Computed values

| Crystal | Symmetry | System | Functional | Remark | Magnetization M [μ_B/atom] | experimental value |
|---|---|---|---|---|---|---|
| Ti$_3$RhMn$_2$ | P4/mmm | - | DFT (LDA) | - | 0.00 | - |
| EuMgZnAl | F-43m | 1.5 GPa | WC | - | 1.72 | - |
| Pt2FeCr | I-4m2, No. 119 | - | PBEsol+SOC | - | 0.10 | - |
| Cu3Au-type MnPt$_3$ | - | under biaxial strain of +1% in the (111) plane | SCAN | - | 1.15 | unstrained MnPt3 (Cu3Au type, Pm-3m): saturation moment per atom = 1.03 μB (77 K) |
| manganese monogermanide | P6/mmm | lattice parameters set to MnSn values | DFT-HSE06 | - | 2.08 | unstrained MnGe (cubic B20 (FeSi type), P213): saturation moment per atom = 1 μB (ceramic, high-field magnetisation) |
| MnSnF$_6$ | P-1 | - | HISS | - | 0.00 | - |
| wurtz-stannite MnCu$_2$SiS$_4$ | - | - | DFT-HSE06 | - | 0.62 | - |
| Mn$_3$GaC | Pm-3m | - | HISS | - | 2.41 | saturation moment per atom = 0.852 μB (cubic perovskite, ferromagnetic cubic phase) |
| AgNi$_2$VS$_4$ | P-42m | -1.2% [110] uniaxial strain | DFT-r2SCAN | - | 0.25 | - |
| Co$_8$N | Fm-3m | lattice parameters set to Mn$_8$N values | DFT-PBEsol | - | 1.24 | - |
| Hf$_3$VCN$_3$ | Pmmm | - | PBEsol+SOC | doubtful | 0.19 | - |
| AgMn$_2$GaTe$_4$ | I-42m | lattice parameters set to AgMn$_2$InTe$_4$ values | DFT (LDA) | - | 0.00 | - |
| LiFeF4 | Cmmm | +1.6% uniaxial strain along [100] | PBEsol+SOC | - | 0.00 | - |
| MnFe$_2$Al$_3$ | P4/mmm | - | DFT (LDA) | - | 0.46 | - |
| 1T-vanadium diselenide | P-3m1 | [1-100]–[11-20] shear strain: +3% | r2SCAN+D3(BJ) | - | 0.36 | - |
| NbCoPdSi2 | I-4m2 | - | TM | - | 0.09 | - |